First-principles data

crystal, symmetry, case, method, volume [Å³/atom], experiment
NiTi2, #225, -, DFT-PBEsol, 16.0, NiTi2 (Fd-3m): volume = 15.11 Å³/atom (diffraction)
TiWO5, #25, "ε_[010] = -0.8%, uniaxial", DFT (r2SCAN), 13.1, -
Zr5C3Si2, R-3m, -, DFT (r2SCAN), 15.6, -
Hf3Ti6Fe4As, #194, -, DFT-PBE, 16.2, -
thallium gallium telluride, #140, "ε_[001] = -1.5%, uniaxial", DFT-PBEsol, 29.3, unstrained TlGaTe2 (I4/mcm): volume = 30.48 Å³/atom (diffraction)
Ta4CBr, #99, -, MACE-MPA-0 (machine-learned potential), 17.0, -
RuIr, R-3m, -, MACE-MPA-0 (machine-learned potential), 14.2, -
rock-salt potassium fluoride, -, -, DFT-PBEsol, 18.7, volume = 19.11 Å³/atom (diffraction)
ordered GaAs0.8Sb0.2, #160, "ε_[0001] = +2.4%, uniaxial", GFN1-xTB (tight binding), 25.4, -
Tm2Fe12P7, #174, -, DFT-PBE, 11.9, -
RbCaInP2, P-4m2, -, DFT-PBE, 34.9, -
LiCaMg2, #123, -, PBE+D3(BJ), 24.3, -
Cd5ZnO6, #164, under 20 GPa, DFT (LDA), 10.8, -
ordered Mg0.5Zn0.5O, #160, "ε_[11-20] = +1.2%, uniaxial", DFT (LDA), 11.7, -
Rb2PtC2, #164, -, CHGNet 0.3.0 (machine-learned potential), 26.5, volume = 26.08 Å³/atom (diffraction)
NbVO5, #62, biaxially strained by +1.2% in the (001) plane, DFT-PBEsol, 16.6, -